Relaxed structures from a DFT study of Cr on Al's site in AlN (P63mc)

They can include metastable forms, forms that only their symmetry keeps from distorting, and reference structures, such as a clean host or a free molecule. Many lattices were held, and may come from another functional.

A supercell with the defect (35 Al, 1 Cr and 36 N atoms, charge -1, net moment 4 μB), relaxed in r2SCAN:
72
Lattice="9.3154 0 0 4.6577 8.0673 0 0 0 9.952" pbc="T T T"
Al 3.101 1.789 0.007
Al 6.214 1.789 0.007
Cr 9.315 1.793 0.011
Al 4.658 4.482 0.003
Al 7.768 4.481 0.007
Al 10.863 4.481 0.007
Al 6.212 7.177 0.007
Al 12.419 7.176 0.007
N 3.105 1.79 1.916
N 6.205 1.79 1.916
N 4.655 4.48 1.905
N 7.759 4.482 1.916
N 10.867 4.482 1.916
N 6.209 7.167 1.916
N 9.313 7.169 1.903
N 12.417 7.167 1.916
N 9.313 1.791 2.029
Al 1.551 0.897 2.504
Al 4.657 0.895 2.49
Al 7.764 0.897 2.504
Al 3.103 3.584 2.491
Al 6.212 3.584 2.491
Al 9.315 3.584 2.504
Al 4.657 6.277 2.491
Al 7.764 6.275 2.49
Al 10.866 6.275 2.49
N 1.563 0.894 4.412
N 4.66 0.894 4.39
N 7.757 0.894 4.413
N 3.11 3.589 4.389
N 6.21 3.589 4.389
N 9.318 3.597 4.413
N 4.66 6.274 4.389
N 7.769 6.279 4.39
N 10.867 6.279 4.39
Al 3.11 1.794 4.982
Al 6.205 1.794 4.982
Al 9.315 1.793 4.988
Al 4.658 4.482 4.984
Al 7.76 4.486 4.982
Al 10.871 4.486 4.982
Al 6.212 7.166 4.982
Al 9.315 7.171 4.99
Al 12.419 7.166 4.982
N 3.113 1.798 6.868
N 6.197 1.797 6.868
N 9.313 1.791 6.906
N 4.655 4.48 6.879
N 7.749 4.485 6.868
N 10.877 4.485 6.868
N 6.207 7.156 6.868
N 9.313 7.169 6.891
N 12.419 7.156 6.868
Al 1.573 0.885 7.474
Al 4.657 0.902 7.49
Al 7.742 0.884 7.473
Al 3.104 3.585 7.474
Al 6.211 3.585 7.474
Al 9.315 3.609 7.473
Al 4.657 6.275 7.474
Al 7.758 6.272 7.489
Al 10.872 6.272 7.489
N 1.69 0.821 9.319
N 7.63 0.82 9.319
N 9.318 3.743 9.319
N 4.66 0.908 9.38
N 3.113 3.591 9.37
N 6.208 3.591 9.37
N 4.66 6.271 9.37
N 7.757 6.272 9.38
N 10.878 6.272 9.38
Al 9.316 7.171 9.948

A supercell with the defect (95 Al, 1 Cr and 96 N atoms, charge -1, net moment 4 μB), relaxed in r2SCAN:
192
Lattice="12.4205 0 0 6.2102 10.7565 0 0 0 14.928" pbc="T T T"
Al 3.109 1.789 0.009
Al 6.21 1.795 0.014
Al 9.311 1.789 0.008
Cr 12.423 1.795 0.003
Al 4.657 4.481 0.009
Al 7.763 4.481 0.009
Al 10.868 4.488 0.008
Al 13.972 4.487 0.009
Al 6.21 7.171 0.009
Al 9.313 7.17 0.014
Al 12.42 7.165 0.005
Al 15.528 7.169 0.014
Al 7.768 9.857 0.008
Al 10.863 9.863 0.005
Al 13.978 9.863 0.005
Al 17.073 9.858 0.008
N 3.112 1.793 1.916
N 6.21 1.795 1.916
N 9.307 1.793 1.915
N 4.658 4.482 1.911
N 7.762 4.482 1.911
N 10.863 4.488 1.915
N 13.977 4.488 1.916
N 6.21 7.17 1.911
N 9.313 7.169 1.916
N 12.42 7.17 1.91
N 15.527 7.169 1.916
N 7.766 9.853 1.915
N 10.867 9.86 1.91
N 13.973 9.86 1.91
N 17.075 9.853 1.915
N 12.42 1.793 2.025
Al 1.554 0.896 2.497
Al 4.658 0.897 2.496
Al 7.763 0.897 2.496
Al 10.867 0.896 2.496
Al 3.101 3.583 2.496
Al 6.21 3.586 2.497
Al 9.319 3.583 2.496
Al 12.421 3.587 2.497
Al 4.658 6.274 2.497
Al 7.762 6.274 2.497
Al 10.868 6.274 2.496
Al 13.973 6.274 2.496
Al 6.21 8.968 2.496
Al 9.315 8.964 2.496
Al 12.42 8.964 2.491
Al 15.526 8.964 2.496
N 1.564 0.89 4.408
N 4.661 0.896 4.398
N 7.761 0.896 4.398
N 10.857 0.891 4.407
N 3.106 3.586 4.4
N 6.211 3.587 4.397
N 9.315 3.586 4.4
N 12.421 3.599 4.408
N 4.659 6.275 4.397
N 7.763 6.275 4.397
N 10.868 6.278 4.398
N 13.974 6.278 4.398
N 6.211 8.963 4.4
N 9.318 8.962 4.398
N 12.421 8.964 4.393
N 15.524 8.963 4.398
Al 3.106 1.791 4.985
Al 6.21 1.793 4.982
Al 9.314 1.791 4.985
Al 12.421 1.793 4.961
Al 4.657 4.482 4.983
Al 7.763 4.482 4.983
Al 10.869 4.484 4.985
Al 13.972 4.484 4.985
Al 6.21 7.171 4.983
Al 9.315 7.171 4.982
Al 12.42 7.172 4.982
Al 15.525 7.171 4.982
Al 7.765 9.86 4.985
Al 10.869 9.859 4.982
Al 13.972 9.86 4.982
Al 17.076 9.86 4.984
N 3.107 1.792 6.885
N 6.21 1.793 6.881
N 9.313 1.792 6.885
N 12.42 1.792 6.872
N 4.659 4.482 6.881
N 7.761 4.482 6.881
N 10.866 4.483 6.885
N 13.974 4.483 6.885
N 6.21 7.169 6.881
N 9.314 7.17 6.881
N 12.42 7.172 6.881
N 15.526 7.17 6.881
N 7.763 9.858 6.885
N 10.869 9.859 6.881
N 13.971 9.859 6.881
N 17.077 9.858 6.885
Al 1.549 0.899 7.468
Al 4.659 0.896 7.471
Al 7.762 0.895 7.471
Al 10.872 0.899 7.469
Al 3.106 3.586 7.469
Al 6.21 3.586 7.471
Al 9.314 3.586 7.469
Al 12.42 3.581 7.469
Al 4.658 6.275 7.471
Al 7.763 6.275 7.471
Al 10.868 6.276 7.471
Al 13.973 6.276 7.471
Al 6.21 8.962 7.469
Al 9.317 8.963 7.471
Al 12.42 8.964 7.475
Al 15.524 8.963 7.471
N 1.55 0.899 9.37
N 4.66 0.895 9.366
N 7.761 0.895 9.366
N 10.871 0.899 9.37
N 3.109 3.588 9.362
N 6.211 3.586 9.368
N 9.313 3.588 9.362
N 12.421 3.582 9.37
N 4.658 6.275 9.368
N 7.763 6.275 9.368
N 10.869 6.278 9.366
N 13.973 6.278 9.366
N 6.211 8.961 9.362
N 9.319 8.963 9.366
N 12.421 8.964 9.373
N 15.523 8.963 9.366
Al 3.107 1.795 9.955
Al 6.21 1.792 9.962
Al 9.313 1.795 9.955
Al 12.42 1.793 9.982
Al 4.658 4.482 9.962
Al 7.763 4.482 9.962
Al 10.865 4.483 9.955
Al 13.976 4.483 9.955
Al 6.21 7.171 9.961
Al 9.316 7.171 9.962
Al 12.42 7.17 9.965
Al 15.525 7.171 9.962
Al 7.762 9.857 9.954
Al 10.867 9.861 9.965
Al 13.974 9.861 9.965
Al 17.079 9.857 9.955
N 3.115 1.798 11.841
N 9.305 1.798 11.84
N 10.857 4.487 11.84
N 13.983 4.487 11.841
N 7.762 9.847 11.84
N 17.078 9.848 11.84
N 6.21 1.794 11.856
N 12.42 1.792 11.892
N 4.659 4.483 11.857
N 7.76 4.483 11.857
N 6.21 7.168 11.857
N 9.314 7.17 11.856
N 12.42 7.169 11.862
N 15.526 7.17 11.856
N 10.866 9.86 11.862
N 13.974 9.86 11.862
Al 3.103 3.584 12.449
Al 9.317 3.585 12.448
Al 6.21 8.965 12.448
Al 1.576 0.882 12.455
Al 4.657 0.9 12.458
Al 7.763 0.9 12.458
Al 10.845 0.883 12.455
Al 6.21 3.585 12.451
Al 12.42 3.613 12.455
Al 4.657 6.275 12.451
Al 7.763 6.275 12.451
Al 10.865 6.272 12.458
Al 13.976 6.272 12.458
Al 9.312 8.962 12.458
Al 12.42 8.964 12.457
Al 15.529 8.962 12.458
N 1.7 0.81 14.3
N 10.722 0.812 14.299
N 3.114 3.591 14.345
N 6.211 3.589 14.35
N 9.307 3.591 14.345
N 12.42 3.756 14.3
N 4.661 6.273 14.35
N 7.76 6.273 14.35
N 6.211 8.954 14.345
N 4.68 0.901 14.352
N 7.741 0.901 14.352
N 10.853 6.292 14.352
N 13.988 6.291 14.352
N 9.323 8.942 14.352
N 15.519 8.943 14.352
N 12.421 8.964 14.352

A supercell with the defect (35 Al, 1 Cr and 36 N atoms, charge -1, net moment 4 μB), relaxed in HSE06 with r2SCAN's correction to the forces for the k-mesh:
72
Lattice="9.3133 0 0 4.6567 8.0656 0 0 0 9.9491" pbc="T T T"
Al 3.103 1.787 0.006
Al 6.211 1.787 0.007
Cr 9.309 1.79 0.012
Al 4.658 4.482 0.003
Al 7.769 4.482 0.006
Al 10.86 4.483 0.006
Al 6.213 7.176 0.006
Al 12.414 7.174 0.007
N 3.103 1.79 1.915
N 6.204 1.79 1.915
N 4.654 4.479 1.905
N 7.758 4.48 1.915
N 10.864 4.48 1.915
N 6.207 7.166 1.915
N 9.311 7.167 1.903
N 12.414 7.165 1.915
N 9.309 1.789 2.032
Al 1.549 0.897 2.505
Al 4.656 0.894 2.489
Al 7.762 0.897 2.506
Al 3.102 3.583 2.489
Al 6.211 3.583 2.49
Al 9.313 3.581 2.505
Al 4.656 6.276 2.49
Al 7.762 6.274 2.489
Al 10.864 6.273 2.489
N 1.563 0.894 4.413
N 4.659 0.894 4.388
N 7.755 0.893 4.414
N 3.11 3.589 4.387
N 6.209 3.588 4.388
N 9.316 3.596 4.413
N 4.659 6.273 4.388
N 7.767 6.277 4.388
N 10.864 6.277 4.388
Al 3.11 1.794 4.98
Al 6.203 1.793 4.981
Al 9.313 1.792 4.986
Al 4.657 4.481 4.982
Al 7.758 4.485 4.981
Al 10.869 4.485 4.98
Al 6.211 7.165 4.981
Al 9.313 7.17 4.988
Al 12.416 7.164 4.981
N 3.113 1.798 6.865
N 6.195 1.797 6.866
N 9.31 1.79 6.905
N 4.655 4.479 6.878
N 7.747 4.484 6.866
N 10.875 4.484 6.865
N 6.206 7.154 6.866
N 9.311 7.167 6.888
N 12.416 7.154 6.866
Al 1.574 0.884 7.47
Al 4.656 0.901 7.486
Al 7.739 0.883 7.47
Al 3.104 3.584 7.472
Al 6.21 3.584 7.472
Al 9.314 3.609 7.47
Al 4.657 6.274 7.472
Al 7.756 6.27 7.487
Al 10.87 6.27 7.487
N 1.693 0.821 9.315
N 7.625 0.819 9.317
N 9.318 3.746 9.315
N 4.659 0.907 9.377
N 3.112 3.59 9.368
N 6.208 3.589 9.368
N 4.659 6.271 9.368
N 7.756 6.271 9.377
N 10.875 6.272 9.377
Al 9.314 7.17 9.945

A supercell with the defect (35 Al, 1 Cr and 36 N atoms, charge -1, net moment 4 μB), relaxed in PBEsol with r2SCAN's correction to the forces for the k-mesh:
72
Lattice="9.3391 0 0 4.6695 8.0879 0 0 0 9.9644" pbc="T T T"
Al 3.104 1.797 0.009
Al 6.235 1.797 0.008
Cr 9.344 1.799 0.012
Al 4.669 4.493 0.002
Al 7.787 4.487 0.008
Al 10.89 4.486 0.009
Al 6.223 7.196 0.008
Al 12.456 7.197 0.008
N 3.114 1.795 1.92
N 6.22 1.795 1.919
N 4.666 4.491 1.909
N 7.778 4.494 1.919
N 10.894 4.494 1.92
N 6.225 7.184 1.919
N 9.336 7.187 1.907
N 12.448 7.184 1.919
N 9.337 1.795 2.008
Al 1.555 0.899 2.499
Al 4.669 0.896 2.492
Al 7.784 0.899 2.499
Al 3.11 3.593 2.494
Al 6.228 3.593 2.494
Al 9.339 3.593 2.499
Al 4.669 6.293 2.494
Al 7.784 6.291 2.492
Al 10.894 6.292 2.492
N 1.565 0.897 4.414
N 4.672 0.897 4.397
N 7.779 0.898 4.413
N 3.118 3.598 4.396
N 6.226 3.598 4.396
N 9.342 3.604 4.414
N 4.672 6.29 4.396
N 7.789 6.295 4.397
N 10.895 6.296 4.397
Al 3.117 1.798 4.986
Al 6.222 1.798 4.986
Al 9.339 1.798 4.99
Al 4.67 4.494 4.989
Al 7.78 4.497 4.986
Al 10.898 4.497 4.986
Al 6.228 7.186 4.986
Al 9.339 7.19 4.998
Al 12.451 7.186 4.986
N 3.119 1.801 6.879
N 6.214 1.801 6.879
N 9.336 1.795 6.91
N 4.666 4.491 6.888
N 7.77 4.496 6.879
N 10.902 4.495 6.879
N 6.222 7.176 6.878
N 9.336 7.187 6.902
N 12.45 7.176 6.879
Al 1.573 0.888 7.482
Al 4.669 0.904 7.5
Al 7.766 0.889 7.483
Al 3.112 3.594 7.482
Al 6.226 3.594 7.482
Al 9.338 3.614 7.483
Al 4.669 6.291 7.482
Al 7.778 6.288 7.5
Al 10.9 6.288 7.5
N 1.674 0.834 9.34
N 7.671 0.835 9.34
N 9.34 3.73 9.34
N 4.672 0.912 9.395
N 3.122 3.601 9.381
N 6.222 3.601 9.381
N 4.672 6.285 9.382
N 7.776 6.288 9.395
N 10.907 6.287 9.395
Al 9.339 7.189 9.961
